Task: estimate the EAM (force field) result for ZrAg$_5$ (P4/mmm).
Answer: bulk modulus B 99 GPa

Task: estimate the r2SCAN+rVV10 result for MnIr$_2$Ni$_6$(001) (P$\bar{1}$) (16.2-Å-thick slab) (remark: not the ground state).
Answer: WF 4.5 eV

Task: estimate the r²SCAN result for the point defect $\mathrm{In_{Ga}}$ in Pd$_5$GaP (P4/mmm) (site fraction 1/4).
Answer: N(E) within ~0.4 eV of E$_F$ 0.181 states/eV per atom

Task: estimate the PBE0 result for SrGa$_4$O$_7$ (C2/c).
Answer: calculated largest gap near E$_F$ 5.096 eV and calculated occupied-unoccupied gap 5.096 eV

Task: estimate the r²SCAN result for CaAs$_2$(010) (P2$_1$/m) (3.8-Å-thick slab).
Answer: surface energy per unit area 0.6 J/m^2

Q: What does rev-vdW-DF2 give for an atomically thin sheet of Zn$_2$In$_2$S$_5$ (R3m) (2-layer slab) (remark: doubtful)?
A: The WF is 7.2 eV.

Q: What does r²SCAN give for Ta3Nb3PdPt (R3)?
A: The ρ$_{calc}$ is 13.49 g/cc, the mean nearest-neighbour (NN) spacing is 2.649 Å, the mean nearest-neighbour (NN) distance of platinum for a coordination number of 12 is 2.889 Å and the mean nearest-neighbour (NN) distance of palladium for a coordination number of 12 is 2.892 Å.

Q: What does GGA-PBEsol give for the point defect $\mathrm{Ga_{In}}$ (12-fold site) in CeIrIn$_5$ (P4/mmm) (site fraction 1/20)?
A: The N(E) within ~0.4 eV of E$_F$ is 1.122 states/eV per atom, the near-E$_F$ spin polarization is 37.27 % and the largest single-site spin moment (m$_{max}$) is 0.573 Bohr magnetons.

Experiment gives Cu3Nb2O8 (P-1) a band gap of 2.5 eV (film, 145 nm, 295 K, UV-vis absorption edge).
Q: What does HSE give for the point defect $\mathrm{Lu_{Nb}}$ in Cu$_3$Nb$_2$O$_8$ (P$\bar{1}$) (site fraction 1/4) (remark: not the ground state; doubtful)?
A: The calculated largest gap near E$_F$ is 1.911 eV.

Q: What does GGA-PBEsol give for InGa$_2$P$_2$Sb (Cm)?
A: The ΔE$_f$ is -0.2 eV per atom.

Q: What does MS0 give for the point defect $\mathrm{V_{Te}}^{0}$ (next to 3 Ga and 3 Ge) in InGeGaTe$_3$ (P3m1) (pure-element reservoirs, 24-atom supercell) (remark: doubtful: it includes the strain energy of another functional's geometry)?
A: The E$_{form}$ is 1.7 eV.

When GeBi2Te4 (R-3m) is measured, the band gap is 0.23 eV.
Q: What does TASK give for GeBi2Te4 (R-3m)?
A: The calculated largest gap near E$_F$ is 1.092 eV and the calculated occupied-unoccupied gap is 1.092 eV.